Computed values

TiN (titanium mononitride), (001)-oriented surface, 14.7 Å film | SevenNet-0 (machine-learned potential) | surface energy σ: 1.43 J m⁻²
4H-ZnSe (P63mc), (10-10) surface, 10.3 Å film | r²SCAN | surface energy σ: 0.50 J m⁻²; vs experimental value: ZnSe (F-43m): surface energy = 0.6 J/m² ((110) face, fracture energy, fracture experiments)
intermetallic RhPt(10-10) (R-3m), 5.5 Å film | PET-OMat-S (machine-learned potential) | surface energy σ: 2.08 J m⁻²
alpha-elemental iron(110), 7.9 Å film | GGA-PBE (remark: doubtful: it includes the strain energy of another functional's geometry) | surface energy σ: 2.54 J m⁻²; vs experimental value: Fe (Im-3m): mean surface energy = 2.475 J/m² (extrapolated to 0 K, from the liquid's surface tension)
LuNi2B2C (lutetium nickel borocarbide) (I4/mmm), (100)-oriented surface, 5.2 Å film | PET-OMat-S (machine-learned potential) | surface energy σ: 2.14 J m⁻²
Ga3Al2AsSb4 (Cm), (010) surface, 4.3 Å film | GGA-PBEsol | surface energy σ: 0.50 J m⁻²
SnSiO4 (Cmmm), (010) surface, 12.7 Å film | rigid-ion Morse (force field) | surface energy σ: 1.94 J m⁻²
barium silver titanium selenide (BaAg2TiSe4) (I222), (001)-oriented surface, 12.6 Å film | LDA (remark: doubtful: it includes the strain energy of another functional's geometry) | surface energy σ: 0.45 J m⁻²
TiB (Pnma), (001) surface, 4.6 Å film | GGA-PBE | surface energy σ: 3.00 J m⁻²
intermetallic W2Mo(001) (I4/mmm), 18.9 Å film | BLYP (remark: doubtful: it includes the strain energy of another functional's geometry) | surface energy σ: 3.38 J m⁻²
intermetallic ThAg2(11-20) (P6/mmm), 4.8 Å film | GGA-PBEsol | surface energy σ: 1.38 J m⁻²
ordered Mg0.5Zn0.5S0.5Se0.5(11-20) (P3m1), 8.0 Å film | SevenNet-0 (machine-learned potential) | surface energy σ: 0.42 J m⁻²
InAlAsSb (P3m1), (11-20) surface, 6.5 Å film | PET-MAD-S 1.6 (machine-learned potential) | surface energy σ: 0.57 J m⁻²
zinc-blende NbN (F-43m), (110) surface, 11.8 Å film | LDA (remark: doubtful: it includes the strain energy of another functional's geometry) | surface energy σ: 1.22 J m⁻²
ordered Cd0.5Zn0.5Te(110) (I-42d), 8.9 Å film | GGA-PBE | surface energy σ: 0.24 J m⁻²
Hf3Sb2S3(10-10) (P-62m), 6.3 Å film | GGA-PBEsol | surface energy σ: 1.45 J m⁻²
potassium platinum silicide (K2PtSi2) (P-3m1), (11-20)-oriented surface, 8.6 Å film | revPBE (remark: doubtful: it includes the strain energy of another functional's geometry) | surface energy σ: 0.13 J m⁻²
ordered Sc0.5In0.5N(110) (P4/mmm), 9.1 Å film | r²SCAN (remark: doubtful: it includes the strain energy of another functional's geometry) | surface energy σ: 1.08 J m⁻²
B5N2P3(010) (Imm2), 14.8 Å film | r²SCAN (remark: doubtful: it includes the strain energy of another functional's geometry) | surface energy σ: 1.74 J m⁻²
Nb2TaCN2(001) (Immm), 14.0 Å film | LDA | surface energy σ: 2.22 J m⁻²
magnesium copper tin antimonide (Mg2Cu2SnSb) (Pmn2_1), (100)-oriented surface, 8.7 Å film | r2SCAN+D3(BJ) (remark: doubtful: it includes the strain energy of another functional's geometry) | surface energy σ: 1.18 J m⁻²
alpha-alane (aluminium hydride), (11-20)-oriented surface, 6.6 Å film | r²SCAN (remark: doubtful: it includes the strain energy of another functional's geometry) | surface energy σ: 0.72 J m⁻²
intermetallic LiCrRu2(110) (Fm-3m), 10.3 Å film | GGA-PBEsol (remark: doubtful: it includes the strain energy of another functional's geometry) | surface energy σ: 2.46 J m⁻²
Al3AsSb2(11-20) (P3m1), 6.4 Å film | GGA-PBEsol | surface energy σ: 0.67 J m⁻²